First-principles data

AuSn2 (space group R-3m, rhombohedral), +0.75% [11-20]/[0001] shear strain; SOGGA (remark: without LO-TO splitting); highest Γ-point phonon frequency 115 cm-1
Pb3HgS3Te (space group Pmm2, orthorhombic); SevenNet-0 (machine-learned potential) (remark: without LO-TO splitting); highest Γ-point phonon frequency 191 cm-1
In2Ga2AlSb5 (space group R3m, rhombohedral); AM05; volume 31.4 Å³/atom
AlSn3Cu2 (space group Fmm2), -1.2% uniaxial strain along [010]; DFT (r2SCAN); wavenumber of the lowest-lying optical phonon at the Brillouin zone centre (negative if imaginary) 71.57 cm-1
Ca4Zn2SbAsBi2 (space group Cm, monoclinic); optB88-vdW (remark: doubtful: the gap is so narrow that the bands may be inverted); hole eff. mass (directional harmonic avg.) 0.111 m₀
BeZn4S4Te (space group R3m); hybrid DFT (HSE06); calculated band gap 1.16 eV
BaZnCu (space group P-6m2); DFT (r2SCAN); (ρλ)_ab 13.30 10⁻¹⁶ Ω m²; c-axis resistivity–mean free path product 16.16 10⁻¹⁶ Ω m²
o-HfO2 (space group Pca2_1, orthorhombic), -4.5% strain along [001], no Poisson relaxation; GW (G0W0@r2SCAN); calculated smallest valence-to-conduction band gap at the same k-point 6.332 eV [measured: unstrained HfO2 (phase not stated): smallest direct gap = 5.9 eV]
CdPtSn2O6 (space group Cmmm, orthorhombic), under 6 GPa pressure; DFT-PBEsol (remark: without LO-TO splitting); highest Γ-point phonon frequency 738 cm-1
Ca6ZrSe8 (space group Fm-3m, cubic), under 2 GPa pressure; DFT-PBEsol; volume 25.3 Å³/atom
In5N2P3 (space group R3m); DFT-PBEsol; Voigt–Reuss–Hill shear modulus 32.27 GPa; Young's modulus (Voigt–Reuss–Hill average) 85.37 GPa; C11 124.2 GPa; C12 55.48 GPa; C13 52.03 GPa; C33 158.2 GPa
rock-salt PbSe (space group Fm-3m, cubic), (110) in-plane biaxial strain of +1%; hybrid DFT (HSE06); calculated band gap 0.67 eV [measured: unstrained PbSe (Fm-3m): band gap = 0.27 eV (powder, diffuse reflectance)]
epsilon-W2C; hybrid DFT (HSE06); calculated band gap 0.00 eV [measured: W2C (hexagonal): band gap = 0 eV (a metal, no gap)]
TiAl7 (space group Fm-3m); EAM (force field); longitudinal wave velocity of the polycrystalline aggregate 5.671 km s⁻¹; polycrystalline shear wave velocity 2.792 km s⁻¹; Debye temperature from elastic constants 364.0 K
SrNiAuCd (space group R3m, rhombohedral), (11-20) in-plane biaxial strain of +4.5%; DFT (r2SCAN); wavenumber of the lowest-lying optical phonon at the Brillouin zone centre (negative if imaginary) 62.10 cm-1
ordered InAs0.75P0.25 (space group Pm-3m, cubic); DFT (LDA); enthalpy of formation -0.06 eV atom⁻¹
chalcopyrite BeSiN2 (space group I-42d); PET-OMAD-S (machine-learned potential); enthalpy of formation -1.37 eV atom⁻¹
Ba4H4At3Cl (space group I4mm, tetragonal); DFT-PBEsol; static relative permittivity 10.3
MgTe (space group Fm-3m, cubic), under 0.5 GPa pressure; DFT-PBEsol; one-third of the trace of the high-frequency dielectric tensor 9.103; Tr(κ_L)/3 at 300 K 6.066 W m⁻¹ K⁻¹; directionally averaged lattice thermal conductivity at 300 K without isotope scattering 6.199 W m⁻¹ K⁻¹; direction-averaged n(0) 3.017; double refraction (n_e − n_o) 0.000
PbCdBr2I2 (space group C2/m, monoclinic), +3.38% [010]/[001] shear strain; r2SCAN+D3(BJ) (remark: without LO-TO splitting); highest Γ-point phonon frequency 136 cm-1
Sn4SSe3 (space group R-3m), -3.6% uniaxial strain along [1-100], other dimensions held; DFT (r2SCAN) (remark: without LO-TO splitting); highest Γ-point phonon frequency 212 cm-1
MgTiF6 (space group Fm-3m, cubic); DFT (LDA); enthalpy of formation -3.88 eV atom⁻¹
AsFCl2 (space group Cm, monoclinic), under 6 GPa pressure; HSE06+D3(BJ) (remark: without LO-TO splitting); highest Γ-point phonon frequency 559 cm-1
Cs2ZnF4 (space group I4/mmm, tetragonal); LAK; calculated band gap 5.44 eV